Simulation summary

Crystal & Symmetry & System & Method & Result \\
\hline
CaLaThB3N6 & No. 2 & - & r2SCAN+rVV10 & E_f -1.58 eV/atom \\
SnIr2O6 & No. 31 & - & r2SCAN+rVV10 & mean atomic volume 11.0 Å3/atom \\
Ge2O(BO3)2 & Cm & pH: 7 & a Pourbaix diagram (r2SCAN, with tabulated energies of ions and oxides) & Pourbaix decomposition energy at pH 7 and 1.23 V 0.17 eV/atom; fraction of atoms, not counting oxygen and hydrogen, that pass into solution or the gas phase at pH 7 and a potential of 1.23 V 100 %; volume of oxygen-bearing solid decomposition products relative to the original volume at 1.23 V and pH 7 0.0 \\
CdTi2S4 & No. 227 & - & r²SCAN & largest site-resolved magnetic moment 0.79 μ_B; μ_0M 0.16 T; Fermi-level spin polarization magnitude 100 %; energy of the lowest non-ferromagnetic order relative to the ferromagnetic state 21 meV per magnetic atom \\